Q: What does rVV10 give for lanthanum yttrium oxide [P-3m1]?
A: The directional harmonic mean hole mass ⟨1/mh*⟩⁻¹ is 8.568 mₑ.

Q: What does r2SCAN give for ZrTa2W2C5 [Imm2]?
A: The V/N is 11.1 Å^3/atom.

Task: estimate the PBE result for antifluorite copper(I) selenide [Fm-3m].
Answer: mass density 6.837 g/cm3, average nearest-neighbor distance ⟨dNN⟩ 2.533 Å, lattice parameter a 5.850 Å and mean Se-site bond distance (CN = 8) 2.533 Å
Measurements on Cu2Se (Fm-3m) find a density of 6.8 g/cm³ (α) and a = 5.85 Å (berzelianite (cubic)).

Task: estimate the PBEsol result for ScMnCo [Imma] (+3.38% shear strain between [010] and [001]) (remark: not the ground state).
Answer: total magnetic moment per atom 0.39 μB/atom

Q: What does PET-OMat-S (machine-learned potential) give for Nb6PtAl [P-4m2]?
A: The shear modulus (VRH average) is 65.12 GPa, the Young's modulus (Voigt–Reuss–Hill average) is 172.8 GPa, the single-crystal elastic constant C11 is 284.1 GPa, the single-crystal elastic constant C12 is 108.5 GPa, the single-crystal elastic constant C13 is 105.2 GPa and the single-crystal elastic constant C33 is 289.0 GPa.

Q: What does PBE give for CdSnO2 [P2_1/m]?
A: The electron band mass is 0.21 mₑ.

Q: What does PBEsol give for rock-salt lithium chloride [Fm-3m] (+3% equibiaxial strain in (111))?
A: The calculated energy band gap is 5.93 eV.
In the lab, unstrained LiCl (Fm-3m) shows a band gap of 9.4 eV.

Q: What does r2SCAN+rVV10 give for CrNbN2 [P-6m2] (spins ferromagnetic)?
A: The total magnetic moment per atom is 0.22 μB/atom.

Task: estimate the r2SCAN result for Pd3Ag3Sn2 [Pmm2] (-2.4% equibiaxial strain in (100)).
Answer: lattice parameter a 4.821 Å, b-axis lattice constant 5.718 Å, c-axis length 4.894 Å, mass density 10.83 g/cm3, average nearest-neighbor distance ⟨dNN⟩ 2.783 Å and shortest Ag nearest-neighbour distance 2.759 Å

Q: What does PBE give for Y2TaNbO8 [P2] (-1.5% uniaxial strain along [010])?
A: The lattice parameter a is 5.159 Å, the b-axis lattice constant is 5.426 Å, the c-axis length is 5.358 Å, the mass density is 6.459 g/cm3, the average nearest-neighbor distance ⟨dNN⟩ is 1.986 Å and the shortest Nb nearest-neighbour distance is 1.861 Å.

Task: estimate the PBE+D3(BJ) result for SnPtS2Se2 [Pm] (+3% biaxial strain in the (001) plane).
Answer: V/N 21.5 Å^3/atom

Q: What does PBE give for ScAuAl [F-43m]?
A: The average DOS within approximately ±0.2 eV of the Fermi level is 1.283 states/eV per atom and the average Fermi velocity is 2.211 10⁵ m/s.